Computed values

r2SCAN gives ZnCd2WN4 [Pc] (-1.5% biaxial strain in the (001) plane) a hole mass (harmonic mean over directions) of 1.305 m_e, an energy relative to the unstrained cell of 3.807 meV/atom and a mean in-plane stress, positive in tension of -2.770 GPa. PBE gives niobia [P2_1/m, monoclinic] (remark: doubtful: it includes the strain energy of another functional's geometry) an energy relative to the C2/c structure of 47.76 meV/atom. RPBE predicts that ordered Al0.5Ga0.5As [P3m1, trigonal] (fixed AlGaP2 cell) has a hole mass (harmonic mean over directions) of 0.230 m_e. MACE-MPA-0 (machine-learned potential) predicts that ordered ZnIn0.5Ga1.5O4 [R-3m, rhombohedral] (remark: without LO-TO splitting) has a highest zone-center phonon of 618 cm⁻¹. LDA gives Ge1 Pd3 Sn2 [R-3m, rhombohedral] a density of states within about 0.2 eV of the Fermi level of 0.427 states/eV per atom. PBEsol gives Ge1 O7 Sc2 Si1 [Cm, monoclinic] a volume of 12.0 Å³ per atom. PET-MAD-S 1.6 (machine-learned potential) gives Ag1 Ga1 O1 S1 [Pmm2, orthorhombic] (-2.4% isotropic strain within the (010) plane) an energy relative to the unstrained cell of 10.70 meV/atom and a mean in-plane stress, positive in tension of -4.088 GPa. SevenNet-l3i5 (machine-learned potential) predicts that Na6TaNbO16 [C2] has a formation energy of -1.33 eV per atom. PBE gives In3Al2As5 [R3m] a density of 4.753 g/cm³, a mean distance to the nearest neighbour of 2.553 Å, a lattice constant a of 4.241 Å, a lattice constant c of 52.01 Å and a mean distance from the As site to its first shell of neighbours of 2.586 Å. PBE gives Fe2 Si5 [P4/mmm, tetragonal] (+3% biaxial strain in (001), no Poisson relaxation) a theoretical band gap of 0.00 eV. CHGNet 0.3.0 (machine-learned potential) gives yttrium(III) oxide [P-42_1c, tetragonal] a volume of 18.6 Å³ per atom. Experimentally, Y2O3 (Ia-3) has a volume of 14.87 Å³/atom (diffraction). r2SCAN+D4 gives ordered AlTe0.5Se0.25S0.25 [P3m1, trigonal] (-1.5% isotropic strain within the (0001) plane) a volume of 26.8 Å³ per atom. PBE gives iron monotelluride [P6_3/mmc, hexagonal] (fixed MnTe cell) a density of states within about 0.2 eV of the Fermi level of 1.579 states/eV per atom and a largest spin moment on one atom of 3.005 μB. Experiment gives unstrained FeTe (P4/nmm) an ordered moment of 2.3 μB (for Fe, approximate). HSE06@PBE gives ordered W0.5Mo0.5SeTe [Cm, monoclinic] a theoretical band gap of 1.16 eV. PET-OMat-S (machine-learned potential) predicts that Hf1 Nb1 O8 V2 [C2/m, monoclinic] (-1.2% isotropic strain within the (100) plane) has an energy relative to the unstrained cell of 2.733 meV/atom and a mean in-plane stress, positive in tension of -3.254 GPa. LDA predicts that Nb1 Ni1 Si1 [F-43m, cubic] (under an applied pressure of 6 GPa) has a density of states within about 0.2 eV of the Fermi level of 0.868 states/eV per atom and a mean Fermi velocity of 3.330 10⁵ m/s.